Simulation summary

[r2SCAN meta-GGA] AuAgIn (R3m, No. 160): cell length a = 3.155 Å, c-axis lattice parameter = 20.34 Å, calculated density = 11.92 g/cm3, mean nearest-neighbour distance = 2.876 Å
[r2SCAN meta-GGA] Si3As4 (P31c, No. 159) (remark: without LO-TO splitting): ω_max(Γ) = 433 1/cm
[DFT (PBEsol)] Pb2SnTiO6 (P4mm): theoretical energy band gap = 2.00 eV
[DFT (PBEsol)] Li2VBiO6 (R3, No. 146), (0001) biaxial strain, ε∥ = +2%, ε⊥ = 0: strain energy per atom = 6.057 meV atom⁻¹, average in-plane stress (tensile positive) = 4.767 GPa
[HSE06@PBE] ordered In0.5Ga0.5N (Pmc21, No. 26), ε_[010] = +1.5%, uniaxial: theoretical energy band gap = 1.51 eV [lab value: In0.5Ga0.5N (alloy, wurtzite, P63mc): band gap 1.75 eV (film, 295 K, optical absorption)]
[DFT (PBE)] Cr3Co3Bi2 (P-6m2): mean atomic volume = 15.3 A^3/atom
[DFT (PBE)] ordered GeS1.75Se0.25 (R3m, No. 160): C44 = 27.33 GPa, Poisson's ratio (Voigt–Reuss–Hill average) = 0.243, vL (polycrystal) = 4.749 km/s, transverse wave speed cT in a polycrystalline solid = 2.768 km/s, Debye temperature derived from elastic moduli = 333.2 K
[optB88-vdW] GeSb2S4 (R-3m, No. 166): mean atomic volume = 23.4 A^3/atom
[PET-OMAD-S (machine-learned potential)] Mg2GeSiN4 (Pc, No. 7): formation energy = -1.00 eV/atom
[DFT (PBE)] LaNi6Sn6 (P6/mmm, No. 191): mean atomic volume = 17.6 A^3/atom
[DFT (PBEsol)] Ba2RuPbO6 (P4/mmm, No. 123), ε_[100] = +1.2%, uniaxial: highest spin moment of any atom = 1.898 μB, strain energy per atom = 1.100 meV atom⁻¹, axial stress under uniaxial loading (tensile positive) = 2.328 GPa
[DFT (PBE)] zeta-Fe2N-type W2C, ε_[001] = +0.8%, uniaxial: mean density of states in a window of roughly ±0.4 eV centred on EF = 0.475 states/eV per atom
[GFN1-xTB (tight binding)] NbWS4, 2D slab: mean density of states in a window of roughly ±0.2 eV centred on EF = 0.796 states/eV per atom
[SevenNet-l3i5 (machine-learned potential)] alpha-MnS (remark: not the ground state): mean atomic volume = 16.8 A^3/atom [lab value: volume 17.82 Å³/atom (diffraction)]
[PBE+D3(BJ)] ordered W0.5Mo0.5S2 (P-6m2, No. 187), ε_[1-100] = +2%, uniaxial: static k value = 12.4
[MACE-MPA-0 (machine-learned potential)] Mg2HfTiO6 (P4/mmm, No. 123) (remark: without LO-TO splitting): ω_max(Γ) = 848 1/cm
[DFT (PBE)] Hf2Si2SeS (P4mm), +1.5% uniaxial strain along [001]: lowest ω_opt(Γ) (< 0 if imaginary) = 92.55 1/cm
[DFT (PBEsol)] AgAuSc2O4 (P-6m2, No. 187): calculated density = 7.037 g/cm3, mean nearest-neighbour distance = 2.056 Å, cell length a = 3.203 Å, c-axis lattice parameter = 12.18 Å, Sc-site bond length averaged over the 6 nearest neighbours = 2.105 Å
[DFT (PBE)] TiRuO3 (R3c, No. 161): electron effective mass m* = 0.97 mₑ
[DFT (PBE)] LaIr3Ge2 (P6/mmm), +3% uniaxial strain along [1-100] (remark: without LO-TO splitting): ω_max(Γ) = 255 1/cm
[DFT-LDA] ordered MnSe0.5Te0.5 (P4mm, No. 99): mean atomic volume = 18.8 A^3/atom
[PBE+D3(BJ)] Sn2SSe2Te (P3m1, No. 156): cell length a = 3.824 Å, c-axis lattice parameter = 12.25 Å, calculated density = 5.939 g/cm3, mean nearest-neighbour distance = 2.773 Å, shortest S nearest-neighbour distance = 2.639 Å, distance from sulfur to the furthest atom in its first coordination sphere = 2.639 Å
[DFT-LDA] α-Si3N4 (P31c, No. 159): mean atomic volume = 10.4 A^3/atom [lab value: volume 10.49 Å³/atom (diffraction)]
[vdW-DF-C09] cubic perovskite PbSnO3 (Pm-3m, No. 221): electron effective mass m* = 0.22 mₑ